{"compound": "LaTaO2S2", "space_group": "R-3m", "method": "SevenNet-0 (machine-learned potential)", "lowest optical phonon at the zone centre (negative if imaginary) [cm⁻¹]": -92.13}
{"compound": "Nb2CO", "space_group": "P-6m2", "method": "DFT-r2SCAN", "remark": "doubtful: it includes the strain energy of another functional's geometry", "energy of formation [eV per atom]": -1.4}
{"compound": "CaCd2ZnO4", "space_group": "Amm2", "method": "PW91", "remark": "doubtful: it includes the strain energy of another functional's geometry", "energy of formation [eV per atom]": -1.6}
{"compound": "Cs4LiAgV2O8", "space_group": "Cm", "system": "+1.5% uniaxial strain along [100]", "method": "DFT-PBEsol", "longest distance from Li to its first shell of neighbours [Å]": 2.056, "mean transverse strain [%]": -0.471}
{"compound": "GaAlP2", "space_group": "P-4m2", "system": "at 1.5 GPa", "method": "GFN1-xTB (tight binding)", "lowest optical phonon at the zone centre (negative if imaginary) [cm⁻¹]": 103.0}
{"compound": "β-SiBr4", "system": "at 1.5 GPa", "method": "DFT (LDA)", "remark": "doubtful", "hole mass (harmonic mean over directions) [m_e]": 2.213}
{"compound": "L12 Ni3Mn", "space_group": "Pm-3m", "experiment": "volume = 11.60 Å³/atom (diffraction)", "method": "PET-OMat-S (machine-learned potential)", "volume [Å³ per atom]": 11}
{"compound": "Ti3Ni3Al2", "space_group": "Pm", "system": "+1% uniaxial strain along [001]", "method": "WC", "calculated band gap [eV]": 0.0}
{"compound": "BaSrTi2O6", "space_group": "Fm-3m", "system": "-0.75% uniaxial strain along [111]", "method": "rigid-ion Morse (force field)", "energy relative to the unstrained cell [meV/atom]": 0.676, "uniaxial stress, positive in tension [GPa]": -2.319}
{"compound": "AlPb2NbO6", "space_group": "Pmm2", "method": "MS2", "remark": "doubtful", "mean electron mass [electron masses]": 0.74}
{"compound": "Hf5C5O2", "space_group": "C2/m", "method": "DFT-PBEsol", "volume [Å³ per atom]": 12}
{"compound": "TiNbAlC", "space_group": "P-6m2", "system": "+0.5% biaxial strain in the (0001) plane", "method": "PW91", "density of states within about 0.2 eV of the Fermi level [states/eV per atom]": 0.355}